Computed values

| crystal | symmetry | case | measured | method | result |
|---|---|---|---|---|---|
| Cd$_{5}$Zn$_{2}$Se$_{7}$ | No. 160 | +1% biaxial strain in the (0001) plane | - | hybrid DFT (HSE06) | cell length a 4.289 Å; unit-cell edge length c 72.77 Å; density ρ 5.353 g/cm^3; mean nearest-neighbour (NN) spacing 2.583 Å; shortest Se–neighbor distance in the first coordination shell 2.463 Å; longest Se bond length in the first coordination shell 2.661 Å |
| Au$_{5}$In | No. 155 | - | - | DFT (r2SCAN) | cell length a 5.047 Å; unit-cell edge length c 14.76 Å; density ρ 16.82 g/cm^3; mean nearest-neighbour (NN) spacing 2.905 Å; shortest Au nearest-neighbor distance 2.895 Å |
| Pt$_{2}$Al | No. 51 | +1.5% biaxial strain in the (001) plane | Pt2Al (Pmma): a = 16.297, b = 3.921, c = 5.439 Å (on the paper's own axes) | DFT (r2SCAN) | cell length a 16.62 Å; lattice parameter b 3.983 Å; unit-cell edge length c 5.399 Å; density ρ 15.51 g/cm^3; mean nearest-neighbour (NN) spacing 2.609 Å; shortest Al–neighbor distance in the first coordination shell 2.539 Å |
| L12 Ni$_{3}$Sn | No. 221 | - | a = 3.734 Å (single crystal, single-crystal X-ray diffraction) | DFT (r2SCAN) | cell length a 3.691 Å; density ρ 9.731 g/cm^3; mean nearest-neighbour (NN) spacing 2.610 Å; shortest Sn–neighbor distance in the first coordination shell 2.610 Å; longest Sn bond length in the first coordination shell 2.610 Å |
| Ag$_{2}$AuSb$_{4}$ | No. 12 | -0.5% biaxial strain in the (001) plane | - | DFT (r2SCAN) | cell length a 7.773 Å; lattice parameter b 4.534 Å; unit-cell edge length c 10.20 Å; density ρ 8.538 g/cm^3; mean nearest-neighbour (NN) spacing 2.848 Å; shortest Au–neighbor distance in the first coordination shell 2.818 Å |
| Rb2PbTe2 | Ibam | +1.5% biaxial strain in the (001) plane | - | hybrid DFT (HSE06) | cell length a 8.608 Å; lattice parameter b 14.93 Å; unit-cell edge length c 7.578 Å; density ρ 4.320 g/cm^3; mean nearest-neighbour (NN) spacing 3.384 Å; shortest Te–neighbor distance in the first coordination shell 3.158 Å |
| Fe$_{3}$In$_{4}$ | No. 12 | at 4 GPa | - | DFT (PBEsol) | cell length a 11.78 Å; lattice parameter b 4.186 Å; unit-cell edge length c 5.333 Å; density ρ 8.585 g/cm^3; mean nearest-neighbour (NN) spacing 2.532 Å; shortest In–neighbor distance in the first coordination shell 2.561 Å |
| Ir$_{8}$Ni | No. 139 | - | - | DFT (r2SCAN) | cell length a 8.106 Å; unit-cell edge length c 3.825 Å; density ρ 21.10 g/cm^3; mean nearest-neighbour (NN) spacing 2.698 Å; shortest Ni–neighbor distance in the first coordination shell 2.698 Å; longest Ni bond length in the first coordination shell 2.706 Å |
| CsCdZn$_{3}$As$_{3}$ | No. 25 | - | - | DFT (r2SCAN) | cell length a 4.235 Å; lattice parameter b 4.309 Å; unit-cell edge length c 10.77 Å; density ρ 5.627 g/cm^3; mean nearest-neighbour (NN) spacing 2.708 Å |
| Mo4WAl | C2/m | -2% biaxial strain in the (001) plane | - | DFT (r2SCAN) | cell length a 9.695 Å; lattice parameter b 3.083 Å; unit-cell edge length c 6.399 Å; density ρ 10.86 g/cm^3; mean nearest-neighbour (NN) spacing 2.663 Å; shortest Mo–neighbor distance in the first coordination shell 2.644 Å |
| CaCuZn$_{2}$Se$_{4}$ | No. 121 | +2.4% uniaxial strain along [110] | - | DFT (r2SCAN) | cell length a 5.812 Å; unit-cell edge length c 11.86 Å; density ρ 4.566 g/cm^3; mean nearest-neighbour (NN) spacing 2.474 Å; shortest Cu–neighbor distance in the first coordination shell 2.407 Å; longest Cu bond length in the first coordination shell 2.420 Å |
| Hf$_{4}$ZrTiN$_{4}$O$_{6}$ | No. 8 | - | - | DFT (r2SCAN) | cell length a 10.38 Å; lattice parameter b 3.985 Å; unit-cell edge length c 10.47 Å; density ρ 7.709 g/cm^3; mean nearest-neighbour (NN) spacing 2.052 Å; β (conventional cell) 90.58 degrees |
| Ca$_{3}$Mg | No. 63 | +0.75% uniaxial strain along [001] | - | DFT (r2SCAN) | cell length a 4.032 Å; lattice parameter b 14.21 Å; unit-cell edge length c 10.70 Å; density ρ 1.566 g/cm^3; mean nearest-neighbour (NN) spacing 3.436 Å; shortest Ca–neighbor distance in the first coordination shell 3.430 Å |
| LiCd$_{2}$GaTe$_{4}$ | No. 121 | - | - | hybrid DFT (HSE06) | cell length a 6.474 Å; unit-cell edge length c 12.49 Å; density ρ 5.152 g/cm^3; mean nearest-neighbour (NN) spacing 2.704 Å |
| SrCaIrGaO$_{6}$ | No. 8 | -2% uniaxial strain along [001] | - | DFT (r2SCAN) | cell length a 9.482 Å; lattice parameter b 5.518 Å; unit-cell edge length c 5.438 Å; density ρ 6.920 g/cm^3; mean nearest-neighbour (NN) spacing 2.047 Å; shortest Sr–neighbor distance in the first coordination shell 2.418 Å |
| β-gallium(III) selenide | - | - | a = 6.661, b = 11.652, c = 6.649 Å (X-ray powder diffraction, on the paper's own axes) | hybrid DFT (HSE06) | cell length a 6.736 Å; lattice parameter b 11.85 Å; unit-cell edge length c 6.699 Å; density ρ 4.931 g/cm^3; mean nearest-neighbour (NN) spacing 2.385 Å; β (conventional cell) 108.6 degrees |